Calculated properties

formula	symmetry	case	method	remark	result	observed
Ta2O5	Cmmm	(010) surface, 19.5 Å film	GGA-PBE	-	calculated bandgap 0.75 eV	bulk Ta2O5 (phase not stated): band gap 4.2 eV (300 K)
InAlAsSb	R3m	S substituting for As, 1 in 7	MACE-MPA-0 (machine-learned potential)	-	substitution energy E_sub -0.01 eV	-
alpha-lead(II) oxide	-	nanosheet, 1 layer	vdW-DF-C09	-	VBM depth below vacuum 4.41 eV	-
zinc-blende AlAs	F-43m	(110) surface, 8.1 Å film	HSEsol	-	VBM depth below vacuum 5.88 eV	AlAs (F-43m): ionisation energy 6 eV
NaLiTaNbO6	R3, rhombohedral	-	GGA-PBE	doubtful	effective mass of electrons 2.94 m_e	-
silver	R-3m, rhombohedral	(0001) surface, 14.0 Å film	GGA-PBEsol	-	work function Φ 4.55 eV	Ag (Fm-3m): work function 4.64 eV
MgAl	R-3m, rhombohedral	-	GGA-PBEsol	-	C33 97.66 GPa; C44 24.60 GPa; isotropic Poisson ratio (VRH) 0.308; longitudinal acoustic velocity (polycrystalline average) 6.286 km/s; polycrystalline transverse sound velocity 3.309 km/s; Debye temperature (elastic) 412.0 K	-
Ta2Nb2C3	R3m, rhombohedral	manganese on the niobium site (Mn_Nb) (3-fold site), 1 in 8	GGA-PBEsol	-	lattice parameter a 3.091 angstrom; c lattice constant 30.43 angstrom; average nearest-neighbor distance at the 3-coordinate dopant site 2.024 angstrom; relative change in volume per atom -1.490 %	-
rock-salt tin selenide	-	(110) surface, 4.2 Å film	SCAN	-	VBM depth below vacuum 4.99 eV	SnSe (orthorhombic (GeS-type, Pnma)): ionisation energy 4.92 eV ((100) face, XPS secondary cut-off)
RuWO5	Pmma, orthorhombic	tantalum on the tungsten site (Ta_W), 1 in 4	r²SCAN+rVV10	doubtful: it includes the strain energy of another functional's geometry	substitution energy E_sub -2.61 eV	-
Al2AsSb	R3m, rhombohedral	silicon on the aluminum site (Si_Al) (next to 1 As and 3 Sb), under +1.5% of biaxial strain in the (0001) plane ({111} on the underlying cubic axes), 1 in 14	LDA	-	lattice parameter a 4.225 angstrom; c lattice constant 20.14 angstrom; average nearest-neighbor distance at the 4-coordinate dopant site 2.526 angstrom; relative change in volume per atom -0.673 %	-
magnesium metagermanate ilmenite	-	(0001) surface, 13.8 Å film	MACE-MPA-0 (machine-learned potential)	-	surface energy γ 1.02 J m-2	-
Cs2NaLiSiO4	P1, triclinic	-	GGA-PBE	-	mean nearest-neighbour (NN) distance of sodium for a coordination number of 4 2.284 angstrom	-
antiperovskite Ca3PbO	-	-	r²SCAN0	-	calculated bandgap 1.16 eV	-
body-centered cubic molybdenum	-	(111) surface, 5.4 Å film	r²SCAN	-	density of electronic states g(E) within roughly 0.2 eV on either side of the Fermi level 1.134 states/eV per atom	-
Al3GaP4	Cm, monoclinic	(010) surface, 7.7 Å film	GGA-PBEsol	-	VBM depth below vacuum 5.80 eV	-
zinc-blende AlP	F-43m	(110) surface, 9.7 Å film	r²SCAN	-	VBM depth below vacuum 6.00 eV	-
alpha-lithium antimonide	-	(0001) surface, 8.3 Å film	MACE-MPA-0+D3(BJ) (machine-learned potential)	-	surface energy γ 0.66 J m-2	-
Sr2ZrTiO6	I4/m, tetragonal	(100) surface, 11.4 Å film	vdW-DF-C09	-	calculated smallest direct gap 2.953 eV	-
Mo2SSe2Te	P3m1	V substituting for Mo (next to 3 S and 3 Se), 8.33% V	rev-vdW-DF2+U	-	calculated occupied-unoccupied gap 0.000 eV	-
TiAuAg2	P4/mmm, tetragonal	(110) surface, 4.8 Å film	GGA-PBEsol	-	mean NN distance 2.780 angstrom; film thickness measured between the outermost atomic centers 2.857 angstrom; shortest interatomic distance 2.761 angstrom	-
In2Sb2Se3Te3	Cm, monoclinic	nanosheet, 1 layer	HSE06@PBE	-	calculated bandgap 0.93 eV	-
Ti4PdPt3Sn4	P-43m	-	rSCAN	-	effective mass of electrons 1.26 m_e	-
FeTi2S4	C2/m, monoclinic	(001) surface, 15.2 Å film	vdW-DF-C09	-	work function Φ 4.98 eV	-
SnSi4C5	I-4	B substituting for C (next to 4 Si), 1 in 20	GGA-PBEsol	doubtful	total magnetization of the cell 0.172 μ_B; maximum atom-resolved spin moment 0.025 μ_B	-
CaFe2PAs	I4mm, tetragonal	(100) surface, 5.9 Å film	LDA	doubtful	work function Φ 4.20 eV	-
3C-gallium phosphide	-	(110) surface, 5.8 Å film	LDA	-	VBM depth below vacuum 5.58 eV	ionisation energy 6.01 eV ((110) face)
palladium diselenide	Pa-3, cubic	(001) surface, 6.3 Å film	PET-OMat-S (machine-learned potential)	-	surface energy γ 0.19 J m-2	-
CaAlAs	P3m1, trigonal	(11-20) surface, 7.9 Å film	GGA-PBEsol	-	E_vac − E_CBM 2.99 eV	-
HfZrC2	Pmmn, orthorhombic	(010) surface, 7.0 Å film	GGA-PBE	-	work function Φ 3.89 eV	-
V2NbTe6	C2/m, monoclinic	-	MACE-MPA-0 (machine-learned potential)	-	formation energy from the elements -0.40 eV per atom	-
Ga4Sb3P	P-43m, cubic	-	PET-MAD-S 1.6 (machine-learned potential)	-	cell volume per atom 26.5 Å³ per atom	-